At the hybrid DFT (HSE06) level, tetradymite-type Bi2Te2Se (R-3m) (remark: without spin-orbit coupling) shows a calculated band gap of 0.92 eV. Experimentally, Bi2Te2Se (R-3m) has a band gap of 0.3 eV.
At the HSE06+D3 level, BaAg2Te2 (Pnma) shows a calculated band gap of 1.54 eV.
At the DD-r²SCANH with spin-orbit coupling level, CuAlCl4 (P-42c) shows a calculated band gap of 6.36 eV. As measured, it has an optical gap of 4.39 eV (powder, diffuse reflectance).
At the DFT (r2SCAN) level, CdAs2O6 (P-31m, No. 162) shows a calculated band gap of 3.07 eV.
At the DFT (r2SCAN) level, La2Co2AlC (Immm) shows a calculated band gap of 0.00 eV.
According to DD-r²SCANH with spin-orbit coupling, Zn2(PO4)(OH) (P-1) has a calculated band gap of 7.40 eV.
At the hybrid DFT (HSE06) level, BiCuO2 (P2_1/m, No. 11) shows a calculated band gap of 1.82 eV.
According to HSEsol, HgGa4Sb4Te (R3m, No. 160) has a calculated band gap of 0.60 eV.
According to DFT (r2SCAN), Sc4Te3 (Cmmm, No. 65) has a calculated band gap of 0.00 eV.
According to hybrid DFT (HSE06), MgB7 (Imma, No. 74) has a calculated band gap of 2.16 eV. Experiment gives MgB7 (Imma) a band gap of 1.9 eV (single crystal, UV-vis spectroscopy).
According to DFT (r2SCAN), MgScCrS4 (Imma) has a calculated band gap of 1.74 eV.
At the hybrid DFT (HSE06) level, α-CdSO4 shows a calculated band gap of 5.33 eV.
According to hybrid DFT (HSE06), Ca2SiSe4 (Pnma, No. 62) has a calculated band gap of 3.46 eV.
At the DFT (r2SCAN) level, La4MgSi3O13 (P6_3, No. 173) shows a calculated band gap of 5.23 eV.
According to hybrid DFT (HSE06), LiAsF6 (R-3) has a calculated band gap of 8.41 eV.
According to hybrid DFT (HSE06), olivine Li2ZnCl4 has a calculated band gap of 6.27 eV.